First-principles data

formula	symmetry	system	theory	remark	result	measured
MnP-type vanadium(II) sulfide	-	(001) slab, 8.6 Å thin film	PBEsol	-	work function Φ 4.50 eV	-
rhombohedral ReAg2Cl6	R-3, no. 148	neutral V_{Ag}, 36 atoms/cell	rev-vdW-DF2	-	mean outward relaxation of the nearest neighbours around the defect -0.078 angstrom; displacement d_max of the most displaced host atom 0.212 angstrom	-
β-gallium sesquioxide	-	(100) slab, 17.9 Å thin film	PBEsol+D3(BJ)	-	CBM depth below vacuum 4.89 eV	electron affinity = 4 eV (single crystal, (100) face, photoemission spectroscopy)
rhombohedral PdAu	R-3m, no. 166	(10-10) slab, 6.5 Å thin film	PBEsol	-	electronic DOS in a window of about ±0.2 eV centered on the Fermi energy 0.964 states/eV per atom	-
Cs2BrCl	Fm-3m	-	PBEsol	-	ε(0) 8.6	-
hexagonal Hf3ZnCo2Ga3	P-6, no. 174	-	PET-OMat-S (machine-learned potential)	doubtful: the cell and its end members may not have kept one structure	mixing energy relative to HfCoGa and HfZnGa in the P-62m structure -36.84 meV per atom	-
CdI2-type hafnium(IV) selenide	-	two-dimensional (2D) nanosheet, 5 layers thick	PBE	-	ionization potential (IP) 5.41 eV	-
rhombohedral Ti4C3N	R-3m, no. 166	(11-20) slab, 6.1 Å thin film	PET-MAD-S 1.6 (machine-learned potential)	-	E_surf 3.63 J m-2	-
IrO2	P42/mnm	-	PBE	-	mean atomic volume 10.9 Å³/atom	volume = 10.68 Å³/atom (diffraction)
trigonal GeBi2Sb2Te7	P-3m1, no. 164	neutral V_{Te} (next to 6 Bi), relative to the pure elements, supercell of 36 atoms	PBEsol	doubtful: it includes the strain energy of another functional's geometry	formation enthalpy 2.11 eV	-
hexagonal tantalum monophosphide	P-6m2, no. 187	(11-20) slab, 8.2 Å thin film	r2SCAN	doubtful: it includes the strain energy of another functional's geometry	E_surf 2.71 J m-2	-
rhombohedral ScAlSb2	R3m, no. 160	(11-20) slab, 6.7 Å thin film	HSE06	doubtful: the cell's symmetry or starting geometry may have kept it from a lower structure	calculated band-gap energy 0.88 eV	-